DFT results

formula & symmetry & case & theory & volume [Å³ per atom] & observed \\
\hline
hexagonal In$_4$SeS$_3$ & P$\bar{6}$m2, hexagonal & - & PBE+D3(BJ) & 26.9 & - \\
ScBiAl2O6 & R3 & -1.6% uniaxial strain along [1-100] & PBE & 10.7 & - \\
tetragonal Nb$_2$CN & P4/mmm, tetragonal & - & LDA & 10.6 & - \\
monoclinic PbSi$_3$ & C2/m, monoclinic & - & PET-MAD-S 1.6 (machine-learned potential) & 24.4 & - \\
cubic CoCr$_2$O$_4$ & F$\bar{4}$3m, cubic & - & MACE-MPA-0 (machine-learned potential) & 10.7 & CoCr2O4 (Fd-3m): volume = 10.34 Å³/atom (diffraction) \\
monoclinic Fe$_3$CoMn$_3$ & Cm, monoclinic & ε$_{biax}$ = -1% in the (100) plane & MEAM (force field) & 11.8 & - \\
orthorhombic LiScSTe & Pmm2, orthorhombic & ε$_{biax}$ = -1% in the (001) plane & PET-OMat-S (machine-learned potential) & 22.4 & - \\
trigonal Li$_3$Ag$_3$F$_5$Br & P3m1, trigonal & - & SevenNet-l3i5 (machine-learned potential) & 13.5 & - \\
LaCuOS & P4/nmm & -2% biaxial strain in the (001) plane & PBEsol & 15.9 & unstrained LaCuOS (P4/nmm): volume = 17.00 Å³/atom (diffraction) \\
rhombohedral Re$_3$O$_4$ & R$\bar{3}$m, rhombohedral & at a pressure of 3 GPa & MACE-MPA-0 (machine-learned potential) & 10.3 & - \\
tetragonal Mg$_3$PdCo$_8$ & P$\bar{4}$m2, tetragonal & - & SevenNet-l3i5 (machine-learned potential) & 13.3 & - \\
AuAg2CuIn12 & Pmm2 & at 1 GPa & PBEsol & 23.4 & - \\